First-principles data

PET-OMat-S (machine-learned potential) run on orthorhombic BeSiN2, under 10 GPa finished: mean atomic volume = 8.2 Å³/atom; vs lab value: BeSiN2 (Pna21) at ambient pressure: volume = 8.36 Å³/atom (diffraction)
rVV10 run on trigonal ordered GaTe0.25S0.75 [P3m1], -0.75% biaxial strain parallel to (0001) finished: mean atomic volume = 24.4 Å³/atom
DFT-r2SCAN run on rhombohedral RbInS2 [R-3m] finished: mean atomic volume = 25.4 Å³/atom; vs lab value: RbInS2 (C2/c): volume = 29.33 Å³/atom (diffraction)
PET-MAD-S 1.6 (machine-learned potential) run on rhombohedral ordered In0.4Ga0.6P0.8Sb0.2 [R3m], -0.8% biaxial strain parallel to (0001) finished: mean atomic volume = 23.8 Å³/atom